| Crystal | Symmetry | Case | Functional | Remark | Result | lab value |
|---|---|---|---|---|---|---|
| CuPt-ordered InAs₀.₅Sb₀.₅ | - | - | PBE+rVV10L | - | ΔEf -0.11 eV atom⁻¹ | - |
| BaSrHfSnO6 | Pmmm | - | HSE06 | - | calculated energy gap 4.85 eV | - |
| ordered InSe₀.₅S₀.₅ | - | 2D slab | r²SCAN+D4 | doubtful | ionisation energy 6.56 eV | - |
| CaMgHfGe₂ | Cmmm | -2% biaxial strain in the (001) plane | PBEsol | - | near-Fermi-level density of states (DOS, window half-width ≈ 0.2 eV) 0.279 states/eV per atom; E_strained − E_unstrained 8.251 meV/atom; average in-plane stress (σxx + σyy)/2 (tensile > 0) -3.265 GPa | - |
| ordered Mg₀.₅Zn₀.₅Se | Pmc2₁ | - | LDA | - | incompressibility 59 GPa | - |
| NaZnHCl₂ | Pmmm | at 15 GPa | PBE | - | harmonic mean of the directional hole effective masses 0.951 m₀ | - |
| SnSi₂ | I4/mmm | at 3 GPa | PET-OMat-S (machine-learned potential) | - | cell volume per atom 18.9 Å3/atom | - |
| NbWMo₂Se₈ | Pmm2 | - | r²SCAN | doubtful | near-Fermi-level density of states (DOS, window half-width ≈ 0.4 eV) 0.266 states/eV per atom | - |
| ScCuCo₂S₄ | P4/mmm | - | PBEsol | doubtful: it includes the strain energy of another functional's geometry | ΔEf -0.53 eV atom⁻¹ | - |
| MnTi₂SnO₆ | R3 | - | LDA | - | calculated energy gap 1.20 eV | - |
| ordered Ba₀.₈Sr₀.₂ZrO₃ | Cmmm | - | PBEsol | doubtful: it includes the strain energy of another functional's geometry | ΔEf -3.52 eV atom⁻¹ | - |
| NbMoO5 | Amm2 | - | LAK | doubtful: it includes the strain energy of another functional's geometry | ΔEf -2.57 eV atom⁻¹ | - |
| SnSi₅ | P3m1 | +2.4% biaxial strain in the (0001) plane, other dimensions held | PET-OMAD-S (machine-learned potential) | without LO-TO splitting | highest optical phonon frequency at Γ 458 cm-1 | - |
| AuSe3 | P4/mmm | - | PBE+D3(BJ) | - | cell volume per atom 21.5 Å3/atom | - |
| ordered Ge₀.₂₅Si₀.₇₅ | C2/m | -0.75% uniaxial strain along [100] | PBE | - | calculated Eg^dir 0.860 eV | - |
| ordered Ta₀.₅Nb₀.₅O₂ | Pmmm | -2.4% uniaxial strain along [010] | PBEsol | - | calculated energy gap 0.00 eV | - |
| GaInO3 | R32 | - | PBEsol | - | ΔEf -1.77 eV atom⁻¹ | - |
| NaBiHfTiO₆ | F4̄3m | - | PBEsol | - | calculated energy gap 1.24 eV | - |
| SnGe₄Si | Imm2 | +2% biaxial strain in the (001) plane | PBE | - | calculated energy gap 0.00 eV | - |
| cubic tripotassium antimonide | - | - | PBE+D3 | - | wavenumber of the lowest-lying optical phonon at the Brillouin zone centre (negative if imaginary) 62.44 cm-1 | - |
| CuIn₂Al₃O₈ | Cm | - | r²SCAN | - | maximum spin magnetic moment on a single atom 0.070 μ_B | - |
| K₂Zn₆O₇ | P4₂/mnm | -1.6% biaxial strain in the (001) plane | MACE-MPA-0 (machine-learned potential) | - | E_strained − E_unstrained 2.797 meV/atom; average in-plane stress (σxx + σyy)/2 (tensile > 0) -2.048 GPa | - |
| K₃SbNb₂O₉ | P4/mmm | - | SevenNet-0 (machine-learned potential) | - | cell volume per atom 13.3 Å3/atom | - |
| HfTi3O8 | C2/m | +2% biaxial strain in the (100) plane | PBEsol | - | CBM effective mass 0.91 m₀ | - |
| scandium orthoaluminate (ScAlO₃) | C2/c | - | PBEsol | - | harmonic mean of the directional hole effective masses 0.916 m₀ | - |
| TiSi₃O₈ | P4̄m2 | Pmm2 order | rigid-ion Morse (force field) | - | energy relative to the ordered P4̄m2 structure 0.000 meV/atom | - |
| GaAl₅N₆ | P31m | -2% biaxial strain in the (11-20) plane | PBE | - | relative change in the (112̄0) interplanar spacing 1.248 % | - |
| orthorhombic MgSiN2 | Pna21 | - | PBE | - | cell volume per atom 11.0 Å3/atom | - |
| EuNi₉In₂ | P4/mbm | - | PBE+U | - | maximum spin magnetic moment on a single atom 6.680 μ_B | - |
| Rh₆B₂Sn₅ | P6̄2m | +1.6% uniaxial strain along [11-20] | PBEsol | - | average strain perpendicular to the loading direction -0.433 % | - |
| Ba₂CoMoO₆ | Fm3̄m | - | LAK | - | near-Fermi-level density of states (DOS, window half-width ≈ 0.2 eV) 0.487 states/eV per atom; spin polarization near the Fermi level -100 %; maximum spin magnetic moment on a single atom 2.750 μ_B | ordered moment 2 μB (for Co, 4 K, neutron diffraction) |
| perovskite potassium trifluoronickelate | - | +1.6% biaxial strain in the (001) plane, other dimensions held | RPBE | doubtful; without LO-TO splitting | highest optical phonon frequency at Γ 363 cm-1 | unstrained KNiF3 (Pm-3m): highest zone-centre phonon 447.5 cm⁻¹ (infrared reflectivity fit) |